First-principles data

- ScInO3 (C2/m): GGA-PBEsol electron effective mass 0.41 mₑ
- rock-salt TiN (Fm3̄m, no. 225), -1% (001) biaxial strain: PET-MAD-S 1.6 (machine-learned potential) average volume per atom 9.4 Å³/atom; vs observed: unstrained TiN (Fm-3m): volume 9.49 Å³/atom (diffraction)
- CdCu5O6 (P3m1), at 8 GPa: MACE-MPA-0 (machine-learned potential) (remark: doubtful: it relaxed to a cell whose proportions differ from the given one's by over 8%) average volume per atom 11.6 Å³/atom
- GeBi₂S₂Te₂, two-dimensional structure, uniaxial strain of +0.8% in the sheet plane, transverse to the shortest primitive vector: PET-OMat-S (machine-learned potential) strain energy per atom 0.195 meV/atom, in-plane uniaxial stress (+ tensile, − compressive) 0.383 N/m
- BAs (P6₃/mmc, no. 194): GGA-PBE density ρ 5.669 g cm⁻³, mean nearest-neighbour distance 2.325 angstrom, length of lattice vector a 3.261 angstrom, lattice parameter c 5.454 angstrom, shortest B–X distance (X any atom) 2.325 angstrom; vs observed: BAs (F-43m): density 5.22 g/cm³
- Hg3STe2 (P3m1): Stillinger-Weber (force field) polycrystalline shear modulus in the Voigt-Reuss-Hill approximation 16.11 GPa, Young's modulus E in the Hill approximation 43.53 GPa, elastic stiffness coefficient c11 71.82 GPa, elastic stiffness coefficient c12 38.48 GPa, elastic stiffness coefficient c13 35.51 GPa, elastic stiffness coefficient c33 76.10 GPa
- Cu₂ZnSnS₄ (I4̄2m, no. 121), +0.8% (100) biaxial strain: GGA-PBE (remark: doubtful) mean in-plane stress (negative in compression) 0.559 GPa
- ordered AlP₀.₅As₀.₅ (Pmn2₁, no. 31): HSE06@PBE calculated lowest direct bandgap 2.035 eV
- Pt₃V₄O₁₃ (R3m, no. 160): PBE+U ΔE_f -1.52 eV atom⁻¹
- beta-CoGa, uniaxially strained by +0.8% along [111]: PET-MAD-S 1.6 (machine-learned potential) average volume per atom 11.5 Å³/atom; vs observed: unstrained CoGa (Pm-3m): volume 11.92 Å³/atom (diffraction)
- NaBiF₂Br₂ (P4mm, no. 99), +1% (001) biaxial strain: GGA-PBE strain along the (001) plane normal -1.330 %
- antiperovskite Fe₃GaC, ferromagnetic: DFT-LDA near-Fermi-level density of states (DOS, window half-width ≈ 0.4 eV) 1.031 states/eV per atom, near-E_F spin polarization -40.14 %, highest spin magnetic moment among all atomic sites 1.056 μ_B
- ordered SrZr₀.₅Ti₀.₅O₃ (I4/m, no. 87), uniaxially strained by -0.75% along [110]: HSE calculated lowest direct bandgap 4.182 eV
- Pd₂GeIn (C222, no. 21), under 7.5 GPa pressure: GGA-PBEsol near-Fermi-level density of states (DOS, window half-width ≈ 0.2 eV) 0.460 states/eV per atom, average Fermi velocity 6.036 10⁵ m/s
- B2 MgAg (Pm3̄m, no. 221): GGA-PBE elastic stiffness coefficient c44 48.86 GPa, Voigt-Reuss-Hill Poisson ratio ν_VRH 0.305, polycrystalline P-wave velocity 4.157 km/s, shear sound speed (polycrystalline) 2.202 km/s, Debye temperature (elastic) 276.9 K; vs observed: C44 48 GPa (B2, single crystal, 298 K)
- ReSSe (P3̄m1, no. 164), +2% (0001) biaxial strain: GGA-PBE near-Fermi-level density of states (DOS, window half-width ≈ 0.2 eV) 0.991 states/eV per atom